ScGa3S6 in R3
functional: DFT-HSE06
calculated E_gap: 1.99 eV

In2AlAsSe3(31-1) surface in Cm
functional: r2SCAN+rVV10
surface formation energy: 0.57 J/m²

Mg2BN2Cl in C2/c
functional: DFT-r2SCAN
mass density: 2.28 g/cm^3
energy relative to competing phases: 2 meV/atom
atomisation energy per atom: 4.80 eV per atom
experimental value: Mg2BN2Cl (orthorhombic): density = 2.385 g/cm³ (powder, X-ray density)

Mg3MnTe4 in I-42m
functional: DFT-r2SCAN
magnetic moment: 0.00 Bohr magnetons per atom

GeI2Br2(30-2) surface in C2/c
functional: r2SCAN+rVV10
surface formation energy: 0.12 J/m²

Ba3In2O5Cl2 in I4/mmm
functional: G0W0 with the Bethe-Salpeter equation (from r2SCAN)
lowest zero-momentum exciton energy EX (G0W0/BSE): 3.93 eV
calculated excitonic binding energy entering the optical bandgap: 0.35 eV

Sc2ZnN in P6_3/mmc
functional: DFT-r2SCAN
mass density: 4.46 g/cm^3
energy relative to competing phases: 165 meV/atom
atomisation energy per atom: 4.71 eV per atom
DOS at the Fermi level: 0.60 per eV per atom

Ga2Si2O7 in P2_1/c
functional: DFT-HSE06
calculated E_gap: 5.81 eV

OsGe2 in C2/m, (10-1) surface
functional: DFT-r2SCAN
surface formation energy: 1.24 J/m²

Fe9O10 in P-1
functional: r2SCAN+U
mass density: 5.55 g/cm^3
energy relative to competing phases: 42 meV/atom

Tl2BaO2 in R-3m
functional: AFQMC on cohesion (against r2SCAN)
cohesive energy correction ΔE_coh from AFQMC: 0.00 eV per atom

BaBS3 in P21/c, (101) surface
functional: DFT-r2SCAN
E_vac − E_VBM: 5.37 eV

Ba3In2O6 in I4/mmm
functional: DFT-r2SCAN
atomic volume: 17.4 Å3/atom
experimental value: volume = 17.33 Å³/atom (diffraction)

Rb2SiS3 in C2/m
functional: diffusion Monte Carlo on cohesion (with LDA's fixed nodes, against r2SCAN+rVV10)
DMC correction to E_coh: -0.08 eV per atom

AgAsTeO6 in P-31c
functional: DFT-r2SCAN
K0: 92 GPa

BaSr2MgO4 in Cmmm
functional: DFT-r2SCAN
K0: 95 GPa